PBEsol run on γ-germanium(IV) nitride (space group Fd3̄m, cubic) finished: computed smallest direct gap = 2.132 eV
r2SCAN run on BiSbTe₃, atomically thin sheet finished: electron affinity = 4.4 eV
SevenNet-l3i5 (machine-learned potential) run on zinc gallium aluminum oxide Zn₂GaAl₃O₈ (space group Cm, monoclinic) finished: bulk modulus = 184 GPa
PET-OMat-S (machine-learned potential) run on aluminum bismuth iron oxide AlBi₂FeO₆ (space group R3, rhombohedral) finished: bulk modulus = 115 GPa
PBE run on Pb2ZrTiO6 (space group Pmm2), +3.38% shear strain between [100] and [001] (remark: doubtful) finished: mean electron effective mass = 1.08 electron masses
PBE run on cadmium mercury magnesium selenide CdHgMg₂Se₄ (space group Pmm2, orthorhombic) finished: computed band gap = 0.9 eV
PBEsol run on cubic indium germanate, (001) plane strained biaxially by +1.2% (remark: doubtful) finished: hole mass (harmonic mean over directions) = 1.726 m_e
PBE run on lanthanum scandium aluminum oxide La₂ScAlO₆ (space group P4/mmm, tetragonal), constrained to the La₂CoAlO₆ lattice finished: mean distance to the nearest neighbour = 2.025 Å, mean distance from the Sc site to its 6 nearest neighbours = 1.948 Å
PET-MAD-S 1.6 (machine-learned potential) run on hafnium tungsten oxide HfWO₅ (space group Pmn2₁, orthorhombic), 8 GPa finished: volume = 14 Å³ per atom
PBEsol run on BrCrMgP (space group Pmm2, orthorhombic), shear strain of +1.5% between the [010] and [001] directions finished: mean distance to the nearest neighbour = 2.436 Å, shortest distance from Mg to its first shell of neighbours = 2.455 Å, longest distance from Mg to its first shell of neighbours = 2.689 Å
PBE run on lanthanum scandate (space group P3m1, trigonal) finished: lattice constant a = 3.711 Å, lattice constant c = 5.944 Å, density = 5.431 g/cm³, mean distance to the nearest neighbour = 2.197 Å [measured: LaScO3 (perovskite, Pnma): density = 5.786 g/cm³ (from unit-cell volume)]
r2SCAN+D3(BJ) run on GeSi4C5 (space group I-4m2), +2.4% uniaxial strain along [110], other dimensions held (remark: doubtful) finished: hole mass (harmonic mean over directions) = 0.445 m_e
Tersoff (force field) run on hexagonal-diamond germanium, 3 GPa (remark: without LO-TO splitting) finished: highest zone-center phonon frequency = 346 cm⁻¹ [measured: Ge (4-layer polytype, P63/mmc) at ambient pressure: highest zone-centre phonon = 299 cm⁻¹ (powder, Raman)]
SevenNet-l3i5 (machine-learned potential) run on SiTi (space group I4̄m2, tetragonal) finished: volume = 16 Å³ per atom
LDA run on YFeCu intermetallic (space group Imma, orthorhombic) finished: computed band gap = 0.0 eV
GFN1-xTB (tight binding) run on Ge₂SiSn (space group P3m1, trigonal), [11̄00] axis strained by +3.6%, remaining dimensions unchanged finished: energy relative to the unstrained cell = 8.947 meV/atom, uniaxial stress, positive in tension = 3.104 GPa
r2SCAN+D4 run on BN, sheet finished: lowest optical phonon at the zone centre (negative if imaginary) = 828.5 cm⁻¹
HSE06 run on Ge₁₁Si (space group P3m1, trigonal) (remark: doubtful: the step to a band edge, which was taken from another method's bands, may not hold here) finished: computed smallest direct gap = 0.167 eV
r2SCAN run on GeO₆SiZr (space group P2, monoclinic) (remark: doubtful) finished: hole mass (harmonic mean over directions) = 2.717 m_e
HSE06@PBE run on Pb2HfZrO6 (space group P4/mmm) finished: computed smallest direct gap = 3.518 eV
PBEsol run on WAs2 (space group P63/mmc) finished: bulk modulus = 115 GPa
PET-OMat-S (machine-learned potential) run on TiTaW₂Co₁₂ intermetallic (space group Amm2, orthorhombic), (001) plane strained biaxially by -1.5% finished: energy relative to the unstrained cell = 8.039 meV/atom, mean in-plane stress, positive in tension = -7.415 GPa
PET-OMat-S (machine-learned potential) run on InGa2PAs2 (space group P3m1), +3% uniaxial strain along [11-20], other dimensions held finished: lowest optical phonon at the zone centre (negative if imaginary) = 45.45 cm⁻¹
WC run on RuIr intermetallic (space group P6̄m2, hexagonal), (101̄0) plane strained biaxially by -1% finished: density of states within about 0.2 eV of the Fermi level = 0.830 states/eV per atom, mean Fermi velocity = 5.760 10⁵ m/s
PBEsol run on Ge₂N₈Si₃Sn (space group C2, monoclinic), (001) plane strained biaxially by -2% finished: mean electron effective mass = 0.35 electron masses
PBE run on BaOPbS (space group R3m, rhombohedral), +1% [0001] uniaxial strain finished: mean transverse strain = -0.257 %
rev-vdW-DF2 run on Cd2Si2Sb3I3 (space group Cm) finished: density of states within about 0.2 eV of the Fermi level = 0.344 states/eV per atom
PBE+D3(BJ) run on PtTe2 (space group P-3m1), at 4.5 GPa finished: resistivity times mean free path, ρλ (along c) = 16.07 10⁻¹⁶ Ω m²
r2SCAN run on aluminum zirconium carbide Al₄ZrC₄ (space group P3̄m1, trigonal), 12 GPa finished: volume = 11 Å³ per atom
r2SCAN run on ZnGe3O7 (space group C2) finished: density = 5.373 g/cm³, mean distance to the nearest neighbour = 1.776 Å, lattice constant a = 6.598 Å, lattice constant b = 8.044 Å, lattice constant c = 4.750 Å, β of the conventional cell = 104.3 °
LDA run on L12 Fe3Pt (space group Pm-3m) finished: density of states within about 0.2 eV of the Fermi level = 1.474 states/eV per atom, largest spin moment on one atom = 0.000 μB [measured: ordered moment = 2.7 μB (for Fe)]
CHGNet 0.3.0 (machine-learned potential) run on CuPt intermetallic (space group P4/mmm, tetragonal), 6 GPa finished: volume = 14 Å³ per atom